| Formula | Symmetry | System | Functional | Result | lab value |
|---|---|---|---|---|---|
| diantimony tritelluride (Sb2Te3) | #62 | -2.4% uniaxial strain parallel to [001] | PBE+D3(BJ) | lattice parameter a 12.66 Å; unit-cell parameter b 4.247 Å; lattice parameter c 11.73 Å; calculated density 6.596 g/cm3; average distance from each atom to its closest neighbor 2.915 Å; shortest Te nearest-neighbour distance 2.861 Å | unstrained Sb2Te3 (R-3m): density = 6.5 g/cm³ (300 K) |
| CoAg | P-6m2 | -3% biaxial strain in the (11-20) plane | DFT-PBEsol | lattice parameter a 2.630 Å; lattice parameter c 4.341 Å; calculated density 10.32 g/cm3; average distance from each atom to its closest neighbor 2.630 Å; shortest Co nearest-neighbour distance 2.630 Å; longest Co–X distance (X = first-shell neighbor) 2.762 Å | - |
| AlCNZr | #123 | - | DFT-PBEsol | lattice parameter a 3.124 Å; lattice parameter c 4.527 Å; calculated density 5.421 g/cm3; average distance from each atom to its closest neighbor 2.209 Å; shortest Al nearest-neighbour distance 2.209 Å; longest Al–X distance (X = first-shell neighbor) 2.264 Å | - |
| Mo2ReS8Ta | #10 | - | r2SCAN+D3(BJ) | lattice parameter a 5.596 Å; unit-cell parameter b 3.235 Å; lattice parameter c 12.13 Å; calculated density 6.237 g/cm3; average distance from each atom to its closest neighbor 2.417 Å; lattice angle β of the conventional cell 98.68 degrees | - |
| Cu2S4SnTl2 | #72 | - | DFT-PBEsol | lattice parameter a 5.212 Å; unit-cell parameter b 11.31 Å; lattice parameter c 13.36 Å; calculated density 6.599 g/cm3; average distance from each atom to its closest neighbor 2.499 Å; shortest S nearest-neighbour distance 2.274 Å | a = 5.379, b = 11.268, c = 13.413 Å (175 K, diffraction, on the paper's own axes) |
| AsGa2In2N3 | #8 | - | DFT-PBE | lattice parameter a 13.59 Å; unit-cell parameter b 3.467 Å; lattice parameter c 6.337 Å; calculated density 6.075 g/cm3; average distance from each atom to its closest neighbor 2.110 Å; lattice angle β of the conventional cell 117.2 degrees | - |
| BaCr4O8 | #148 | - | PBE+U | lattice parameter a 5.096 Å; lattice parameter c 23.18 Å | - |
| AuNb3 | #223 | -1% uniaxial strain parallel to [111] | DFT-r2SCAN | lattice parameter a 5.210 Å; calculated density 11.17 g/cm3; average distance from each atom to its closest neighbor 2.681 Å; shortest Nb nearest-neighbour distance 2.605 Å; longest Nb–X distance (X = first-shell neighbor) 3.223 Å; average transverse strain 0.401 % | unstrained AuNb3 (A15, Pm-3n): a = 5.21 Å |
| ordered PbS0.75Se0.25 | #166 | P = 3 GPa | DFT-PBE | lattice parameter a 4.211 Å; lattice parameter c 41.25 Å; calculated density 7.896 g/cm3; average distance from each atom to its closest neighbor 2.967 Å; shortest S nearest-neighbour distance 2.956 Å; longest S–X distance (X = first-shell neighbor) 2.959 Å | - |
| tetragonal pentatantalum trisilicide | - | -3% biaxial strain parallel to (110) | DFT-PBE | lattice parameter a 6.530 Å; lattice parameter c 11.57 Å; calculated density 13.33 g/cm3; average distance from each atom to its closest neighbor 2.534 Å; shortest Ta nearest-neighbour distance 2.522 Å; longest Ta–X distance (X = first-shell neighbor) 3.152 Å | unstrained Ta5Si3 (I4/mcm): a = 6.516, c = 11.873 Å (experimental value quoted from Jiang and Junru 1988), density = 13.06 g/cm³ (X-ray) |
| NbWS4 | - | sheet | DFT-PBEsol | lattice parameter a 3.234 Å; unit-cell parameter b 5.618 Å; average distance from each atom to its closest neighbor 2.410 Å; thickness between the outermost atoms 3.126 Å | - |
| AsMn2SbO6 | R3m | - | DFT-PBE | lattice parameter a 5.592 Å; lattice parameter c 14.62 Å; calculated density 5.066 g/cm3; average distance from each atom to its closest neighbor 1.926 Å | - |
| ordered Ge0.5Si0.5O2 | #65 | +1% uniaxial strain parallel to [010] | DFT-PBE | lattice parameter a 6.134 Å; unit-cell parameter b 6.264 Å; lattice parameter c 2.793 Å; calculated density 5.097 g/cm3; average distance from each atom to its closest neighbor 1.825 Å; shortest Si nearest-neighbour distance 1.810 Å | - |
| Cu2CdTiS4 | I-42m | -1.5% biaxial strain in the (110) plane | DFT-PBEsol | lattice parameter a 5.443 Å; lattice parameter c 10.40 Å; calculated density 4.483 g/cm3; average distance from each atom to its closest neighbor 2.296 Å; shortest Cd nearest-neighbour distance 2.502 Å; longest Cd–X distance (X = first-shell neighbor) 2.502 Å | - |
| ordered Sn0.25Ge0.75O2 | #47 | -3% biaxial strain parallel to (001) | DFT-PBE | lattice parameter a 2.905 Å; unit-cell parameter b 6.266 Å; lattice parameter c 6.564 Å; calculated density 6.457 g/cm3; average distance from each atom to its closest neighbor 1.883 Å; shortest Ge nearest-neighbour distance 1.814 Å | - |
| B2GaN2Sb | #8 | P = 4 GPa | rVV10 | lattice parameter a 6.745 Å; unit-cell parameter b 6.590 Å; lattice parameter c 5.011 Å; calculated density 4.041 g/cm3; average distance from each atom to its closest neighbor 1.594 Å; shortest Ga nearest-neighbour distance 1.994 Å | - |
| ordered PbS0.2Se0.8 | #71 | - | DFT-r2SCAN | lattice parameter a 4.338 Å; unit-cell parameter b 6.143 Å; lattice parameter c 21.70 Å; calculated density 7.947 g/cm3; average distance from each atom to its closest neighbor 3.051 Å; shortest S nearest-neighbour distance 3.005 Å | - |
| CuGaSSe | #156 | - | DFT-PBEsol | lattice parameter a 3.852 Å; lattice parameter c 6.303 Å; calculated density 5.009 g/cm3; average distance from each atom to its closest neighbor 2.298 Å; shortest Se nearest-neighbour distance 2.341 Å; longest Se–X distance (X = first-shell neighbor) 2.344 Å | - |
| GdNiP | #194 | - | PBE+U | lattice parameter a 3.904 Å; lattice parameter c 7.921 Å | - |
| ZrTa5C6 | P-3m1 | -1% uniaxial strain along [11-20] | DFT-r2SCAN | lattice parameter a 3.178 Å; lattice parameter c 15.63 Å; calculated density 13.05 g/cm3; average distance from each atom to its closest neighbor 2.231 Å; shortest C nearest-neighbour distance 2.214 Å; longest C–X distance (X = first-shell neighbor) 2.323 Å | - |
| ordered Ta0.5Nb0.5O2 | #65 | - | DFT-PBEsol | lattice parameter a 6.972 Å; unit-cell parameter b 6.979 Å; lattice parameter c 2.880 Å; calculated density 8.008 g/cm3; average distance from each atom to its closest neighbor 2.013 Å | - |
| aluminum orthoniobate (AlNbO4) | #14 | - | DFT-PBEsol | lattice parameter a 4.815 Å; unit-cell parameter b 4.868 Å; lattice parameter c 4.820 Å; calculated density 5.408 g/cm3; average distance from each atom to its closest neighbor 1.919 Å; lattice angle β of the conventional cell 91.68 degrees | - |
| HfMgO7Si2 | #5 | -1.5% uniaxial strain parallel to [010] | DFT-PBE | lattice parameter a 6.582 Å; unit-cell parameter b 8.366 Å; lattice parameter c 4.785 Å; calculated density 4.809 g/cm3; average distance from each atom to its closest neighbor 1.714 Å; shortest Hf nearest-neighbour distance 2.034 Å | - |
| NbS8Sn2W | #156 | P = 6 GPa | rev-vdW-DF2 | lattice parameter a 3.355 Å; lattice parameter c 22.69 Å; calculated density 5.787 g/cm3; average distance from each atom to its closest neighbor 2.501 Å; average distance from the S site to its first coordination shell 2.620 Å | - |
| GeBiSbS4 | I-4m2 | - | DFT-PBE | lattice parameter a 5.561 Å; lattice parameter c 11.04 Å; calculated density 5.169 g/cm3; average distance from each atom to its closest neighbor 2.721 Å | - |
| BiNaO6SnTi | #146 | - | DFT-PBEsol | lattice parameter a 5.526 Å; lattice parameter c 13.88 Å; calculated density 6.712 g/cm3; average distance from each atom to its closest neighbor 2.055 Å; shortest Sn nearest-neighbour distance 2.029 Å; longest Sn–X distance (X = first-shell neighbor) 2.112 Å | - |
| ordered ZrSi0.5Ge0.5 | #31 | -2% biaxial strain parallel to (001) | DFT-PBEsol | lattice parameter a 3.747 Å; unit-cell parameter b 6.855 Å; lattice parameter c 5.381 Å; calculated density 6.804 g/cm3; average distance from each atom to its closest neighbor 2.594 Å; shortest Zr nearest-neighbour distance 2.674 Å | - |
| Ga3AlO6 | Cm | at 2 GPa | DFT-PBE | lattice parameter a 12.31 Å; unit-cell parameter b 3.046 Å; lattice parameter c 5.806 Å; calculated density 5.210 g/cm3; average distance from each atom to its closest neighbor 1.847 Å; shortest Al nearest-neighbour distance 1.786 Å | - |
| CSe6Sn2 | #21 | - | DFT-PBE | lattice parameter a 6.601 Å; unit-cell parameter b 13.08 Å; lattice parameter c 7.314 Å; calculated density 3.803 g/cm3; average distance from each atom to its closest neighbor 2.270 Å; shortest C nearest-neighbour distance 2.010 Å | - |
| Cu3In2O6Sc | #12 | -0.75% uniaxial strain parallel to [100] | DFT-PBE | lattice parameter a 11.69 Å; unit-cell parameter b 3.328 Å; lattice parameter c 9.679 Å; calculated density 5.588 g/cm3; average distance from each atom to its closest neighbor 1.928 Å; shortest Cu nearest-neighbour distance 1.839 Å | - |
| CoLu3Mn2Sn6 | #65 | - | DFT-PBE | lattice parameter a 5.867 Å; unit-cell parameter b 19.50 Å; lattice parameter c 8.863 Å | - |
| HfI2P2Sn | #6 | -3% biaxial strain parallel to (100) | PBE+D3(BJ) | lattice parameter a 6.260 Å; unit-cell parameter b 3.758 Å; lattice parameter c 6.814 Å; calculated density 6.354 g/cm3; average distance from each atom to its closest neighbor 2.661 Å; shortest P nearest-neighbour distance 2.529 Å | - |